DFT results

| compound | symmetry | system | method | result | expt. |
|---|---|---|---|---|---|
| PtNiSi2 | Pmn21 | -0.8% biaxial strain in the (001) plane | LDA | average volume per atom 13.2 Å³ per atom | - |
| HfSnS4 | C2/m | - | PBE+D3(BJ) | density ρ 5.285 g/cc; mean nearest-neighbour distance 2.550 angstrom; unit-cell parameter a 23.88 angstrom; b-axis length 3.627 angstrom; cell parameter along the c axis 6.365 angstrom; conventional unit-cell parameter β 104.1 degrees | - |
| RbKAl2Br8 | Cmmm | - | rVV10 | computed smallest direct gap 2.010 eV | - |
| TiFeH2 | Cmmm | (001)-plane biaxial strain: -2.4% | MS2 | density of states within about 0.2 eV of the Fermi energy 0.531 states/eV per atom; spin polarization near the Fermi level 15.72 %; maximum spin magnetic moment on a single atom 1.412 Bohr magnetons | - |
| zinc-blende germanium carbide | F-43m | - | PBEsol | C44 192.7 GPa; Poisson's ratio ν_H in the Hill approximation 0.178; Vickers hardness H_V from an empirical formula 22.91 GPa; v_L (polycrystal) 8.091 km s⁻¹; aggregate shear-wave velocity V_S 5.066 km s⁻¹; θ_D from the mean sound velocity 727.9 K | - |
| vacancy-ordered double perovskite rubidium hexachlorostannate | Fm-3m | - | PBEsol | average volume per atom 28.5 Å³ per atom | volume = 28.94 Å³/atom (diffraction) |
| PdNiSi | F-43m | - | LDA | density ρ 7.800 g/cc; mean nearest-neighbour distance 2.373 angstrom; unit-cell parameter a 5.479 angstrom; mean Pd-site bond distance (CN = 4) 2.373 angstrom | - |
| β-magnesium chloride | P-3m1 | - | PBE | mean electronic dielectric constant ε_∞ 2.895; polarization-averaged long-wavelength refractive index 1.702; birefringence Δn (n_e − n_o) -0.080 | MgCl2 (chloromagnesite): refractive index = 1.675 (at 589 nm, anisotropic crystal) |